DFT results

At the DFT-PBEsol level, GaAlB3N5 (R3m) ((11-20) plane strained biaxially by +1.5%) (remark: doubtful) shows a CBM effective mass of 0.45 m_e.
At the DFT-r2SCAN level, YScGaN3 (P3m1) (remark: doubtful: it includes the strain energy of another functional's geometry) shows a formation energy of -1.36 eV per atom.
According to DFT-PBEsol, Sc2InAlO6 (P-6m2) has a volume per atom of 11.6 Å^3/atom.
According to LAK, NbZrO4 (P-4m2) ((110) plane strained biaxially by -1%) has a density of states within about 0.2 eV of the Fermi energy of 0.658 states/eV per atom.
At the DFT-PBEsol level, BaCd2S3 (Cmmm) (with the lattice vectors of SrCd2S3) shows an average distance from each atom to its closest neighbor of 2.582 Å and a mean bond length between the Ba site and its 8 nearest neighbours of 3.202 Å.
According to DFT-PBEsol, BaAl2RuO6 (P21/m) (remark: doubtful) has a largest on-site spin moment of 1.419 μ_B.
At the DFT-PBEsol level, Sr2ZrSnO6 (Pmm2) shows a CBM effective mass of 0.32 m_e.
At the DFT-PBE level, Pt4B3 (C2/c) (with the lattice vectors of Ni4B3) shows a density of states within about 0.4 eV of the Fermi energy of 0.220 states/eV per atom.
At the CHGNet 0.3.0 (machine-learned potential) level, H2PbAlO2F3 (P-1) (-2.4% biaxial strain in the (001) plane) shows a volume per atom of 11.2 Å^3/atom. In the lab, unstrained H2PbAlO2F3 (P-1) shows a volume of 11.03 Å³/atom (diffraction).
According to DFT-r2SCAN, a 2D sheet of GeSSe has a theoretical E_gap of 0.41 eV.
According to PET-MAD-S 1.6 (machine-learned potential), CdHgSe2 (P3m1) ((11-20) plane strained biaxially by -1.5%) (remark: without LO-TO splitting) has a maximum zone-center phonon frequency (no LO-TO splitting) of 184 1/cm.
At the DFT-PBE level, HfWVC3 (P-3m1) (under 5 GPa pressure) shows a volume per atom of 10.4 Å^3/atom.
At the PBE+D3(BJ) level, VPtSSe3 (P3m1) shows a total magnetic moment per atom of 0.21 μB/atom.
According to DFT-PBEsol, osbornite (TiN) (remark: without LO-TO splitting) has a maximum zone-center phonon frequency (no LO-TO splitting) of 538 1/cm.
At the HSE06+D3(BJ) level, cubic perovskite AlBiO3 (Pm-3m) (at 5 GPa) shows a theoretical E_gap of 2.83 eV.
According to DFT-PBEsol, Li4NbO4 (I4/m) (+1.5% biaxial strain in the (001) plane) has a volume per atom of 10.7 Å^3/atom.
At the DFT-PBE level, Hf3Ta5Si8 (Pm) shows a calculated density of 10.74 g/cm³, an average distance from each atom to its closest neighbor of 2.533 Å, a lattice parameter a of 6.647 Å, a b of 3.803 Å, a c-axis lattice parameter of 10.18 Å and a lattice parameter β (conventional cell) of 90.35 degrees.
At the RPBE level, Co (Fm-3m) shows a volume per atom of 11.3 Å^3/atom. Experiment gives it a volume of 11.17 Å³/atom (diffraction).
At the GFN1-xTB (tight binding) level, 2H-WSe2 (P63/mmc) (-1% biaxial strain in the (0001) plane) shows a volume per atom of 18.5 Å^3/atom. In the lab, unstrained WSe2 (P63/mmc) shows a volume of 20.26 Å³/atom (diffraction).
According to r²SCAN+rVV10, alpha-MoO3 (Pnma) has a theoretical minimum vertical band gap of 3.194 eV. Experiment gives MoO3 (orthorhombic alpha-MoO3, Pnma) a smallest direct gap of 3.2 eV (nanostructure, diffuse reflectance spectroscopy).
At the DFT-PBEsol level, NiCu2Li (P4/mmm) (with the lattice vectors of NiCu2Zn) shows a density of states within about 0.2 eV of the Fermi energy of 0.461 states/eV per atom, an avg. Fermi velocity vF of 5.026 10⁵ m/s and a largest on-site spin moment of 0.000 μ_B.
At the DFT-PBE level, wurtzite GaN (P63mc) (at 3 GPa) shows a static k value of 10.6. In the lab, GaN (2H, P63mc) at ambient pressure shows a static permittivity of 8.9.
At the GW (G0W0 from PBE) level, YScO3 (P3m1) shows a theoretical E_gap of 5.63 eV. Measurements on YScO3 (phase not stated) find a band gap of 5.8 eV (film, co-sputtered on Ge).
According to WC, Na2PtO3 (Fddd) ((001) plane strained biaxially by -2%) has a hole effective mass mh* harmonically averaged over directions of 1.908 m_e.
According to DFT-PBE, ZrTaPdZn (P4mm) has a density of states within about 0.2 eV of the Fermi energy of 0.978 states/eV per atom and an avg. Fermi velocity vF of 3.445 10⁵ m/s.
At the DFT-r2SCAN level, GdTaP2Cl2 (R-3m) shows a theoretical E_gap of 0.00 eV.
At the DFT-PBEsol level, Sc2GaN3 (P-3m1) (with the lattice vectors of Sc2AlN3) shows an average distance from each atom to its closest neighbor of 2.158 Å and a mean bond length between the Ga site and its 6 nearest neighbours of 2.129 Å.
At the DFT (LDA) level, orthorhombic SiS2 shows a theoretical minimum vertical band gap of 2.803 eV.
According to DFT (LDA), AgInS2 (R-3m) has a theoretical E_gap of 0.00 eV. When AgInS2 (chalcopyrite, I-42d) is measured, the band gap is 1.9 eV (direct, at unspecified low temperature, electroreflectance).
At the DFT-r2SCAN level, Sr2Cu3O4Cl2 (I4/mmm) (remark: doubtful) shows a total magnetic moment per atom of 0.10 μB/atom.
At the WC level, Ru2Ni2SiGe (P3m1) (under 2.5 GPa pressure) shows a theoretical E_gap of 0.00 eV.
At the DFT-PBEsol level, GaTlSe2 (R-3m) (remark: without LO-TO splitting) shows a maximum zone-center phonon frequency (no LO-TO splitting) of 196 1/cm.